Calculated properties

PBE+D3(BJ) predicts that rhombohedral Sb2STe2 (#160) has a directional harmonic mean hole mass ⟨1/mh*⟩⁻¹ of 0.181 m_0, a G_Hill of 25.29 GPa, an E_Hill of 63.06 GPa, an elastic stiffness constant C11 of 85.45 GPa and an elastic stiffness constant C12 of 26.42 GPa.
PBE+D3(BJ) predicts that a sheet of CdCl2 (R-3m) (1 layer) has an IP of 7.98 eV.
rev-vdW-DF2 gives a neutral S vacancy in rhombohedral ordered Hg0.5Zn0.5S0.5Se0.5 (#160) (28-atom cell) a calculated largest energy gap near the Fermi level of 1.231 eV and a calculated ε(lowest unoccupied) − ε(highest occupied) of 1.231 eV.
PBEsol predicts that the (110) face of monoclinic Al4RuOs (#12) (11.8 Å film) has a surface energy of 2.54 J m-2.
PBE predicts that tetragonal Sn2MnMgNi4 (#123) has a magnetic moment of 0.49 μ_B/atom.
PBE gives a neutral Sb vacancy in cubic ordered GaSb0.25As0.75 (#215) (32-atom cell) (remark: doubtful) a total spin magnetic moment of the cell of 0.321 μ_B and a largest atomic spin magnetic moment of 0.021 μ_B.
PBE gives a neutral N vacancy (site 7 of 8) in monoclinic ordered Si0.5Ge2.5N4 (#6) (28-atom cell, from the pure elements) (remark: doubtful: it includes the strain energy of another functional's geometry) a formation enthalpy of 2.40 eV.
PBEsol+D3(BJ) gives the (100) surface of Ca2Au2Pb (P4/mbm) (11.9 Å film) (remark: doubtful: it includes the strain energy of another functional's geometry) a surface energy of 1.37 J m-2.
PBE gives the neutral Li interstitial in stishovite (SiO2) (#136) (under +1.5% of biaxial strain in the (001) plane, 24-atom cell) a calculated largest energy gap near the Fermi level of 5.211 eV and a calculated ε(lowest unoccupied) − ε(highest occupied) of 0.000 eV. In experiments on undoped SiO2 (P42/mnm), the optical gap is 8.75 eV (single crystal, 290 K, optical absorption threshold).
r²SCAN predicts that orthorhombic SnPbSTe (#59) has a volume per atom of 29.5 A^3/atom.
PBE predicts that orthorhombic ordered Rb0.5Na0.5LiO (#31) has a calculated band gap of 1.68 eV.
PET-OMat-S (machine-learned potential) gives the (100) face of beta-Sn (8.9 Å film) a surface energy of 0.36 J m-2. Experiment gives Sn (I41/amd) a mean surface energy of 0.685 J/m² (at the melting point).
PBE predicts that the (11-20) face of trigonal Na3ClI2 (#164) (8.8 Å film) has a surface energy of 0.18 J m-2.
PBE predicts that the (0001) face of ilmenite TiNiO3 (#148) (9.2 Å film) has an average nearest-neighbor distance of 1.873 angstrom, a distance between the top and bottom atomic planes of the slab of 7.832 angstrom and a closest atom–atom distance of 1.835 angstrom.
LDA predicts that pyrite-type ZnSe2 (Pa-3) (remark: doubtful: it includes the strain energy of another functional's geometry) has a formation energy of -0.31 eV atom⁻¹.
PET-MAD-S 1.6 (machine-learned potential) gives rhombohedral Sr2NF (#166) a formation energy of -2.11 eV atom⁻¹.